[r2SCAN meta-GGA] VIrP in Pnma: magnetic moment = 0.00 μB/atom
[DD-r2SCANH with spin-orbit coupling] Mg₂N₃Nb in #15: excess of the least direct gap over the band gap by DD-r2SCANH = 0.49 eV
[GGA-PBEsol] Ba₂O₈Pt₃ in #12, compare: mixture: volume in PBEsol = 15.11 Å³ per atom, formation energy in PBEsol = -1.357 eV per atom
[r2SCAN meta-GGA] Rb(HF)F·H₂O in #7: volume = 12.0 Å³/atom
[r2SCAN meta-GGA] åkermanite-type CuO₇Si₂Sr₂: magnetic moment = 0.00 μB/atom
[r2SCAN meta-GGA] K2MoS3 in P321: calculated least direct gap = 0.40 eV
[r2SCAN meta-GGA] CrMnO₄Zn in #15: magnetic moment = 0.00 μB/atom
[r2SCAN+U] Ca₂CrO₆Sb in #146: largest atomic moment = 2.46 μB, magnetisation = 0.00 T, lead of parallel spins over the best other order = -2 meV per magnetic atom [observed: Ca2CrO6Sb (P21/c): ordered moment 2.564 μB (for Cr, 2 K, neutron powder diffraction), saturation moment per atom 0.235 μB (polycrystal, 2 K, magnetization)]
[r2SCAN+rVV10] AuBr₃K in #139: density = 4.96 g/cm³, energy above competing phases = 35 meV/atom, cohesive energy = 2.74 eV/atom
[r2SCAN meta-GGA] Al₂GeTm₅ in #69 (remark: 4f moments left out): magnetic moment = 0.00 μB/atom
[GGA-PBE] Li2ZnSi in P63/mmc: shear modulus = 42 GPa, Young's modulus = 96 GPa
[r2SCAN meta-GGA] Fe₂Ga₅ in #139: volume = 15.7 Å³/atom
[r2SCAN meta-GGA] Fe2SiS4 in Fd-3m: density = 3.65 g/cm³, energy above competing phases = 93 meV/atom, cohesive energy = 4.23 eV/atom
[r2SCAN+rVV10] ClNTa in #11: formation energy = -1.44 eV/atom
[the RPA on the volume (on PBEsol's orbitals)] Na2UTiO6 in R-3: volume by the RPA = 12.39 Å³ per atom
[r2SCAN meta-GGA] PbPd₃ in #221: density = 12.95 g/cm³, energy above competing phases = -64 meV/atom, cohesive energy = 4.10 eV/atom, states at Fermi level = 0.17 per eV per atom [observed: density 13.32 g/cm³ (zvyagintsevite)]
[r2SCAN+rVV10] AgBa₂O₁₀Ta₃ in #12: formation energy = -2.98 eV/atom
[r2SCAN meta-GGA] GaGeLaRh₃ in #187: density = 9.35 g/cm³, energy above competing phases = -5 meV/atom, cohesive energy = 5.39 eV/atom, states at Fermi level = 0.30 per eV per atom
[r2SCAN meta-GGA] Pt2InSn in P-6m2: density = 12.77 g/cm³, energy above competing phases = 1 meV/atom, cohesive energy = 4.88 eV/atom, states at Fermi level = 0.34 per eV per atom
[r2SCAN meta-GGA] BGeY in #109: volume = 15.8 Å³/atom
[a study of an altermagnet's splitting in HSE06 (with r2SCAN's k-mesh correction)] Mn₂NaO₆Pr in #44 (remark: from a coarse k-mesh): mean altermagnetic splitting in HSE06 = 0.034 eV
[r2SCAN+U] F₉Mo₂Tl₃ in #160: formation energy = -2.40 eV/atom
[r2SCAN+D4] Br₃NbSe in #13: density = 4.70 g/cm³, energy above competing phases = -4 meV/atom
[GGA-PBE] Cs₆NaSbTe in #174: magnetic moment = 0.00 μB/atom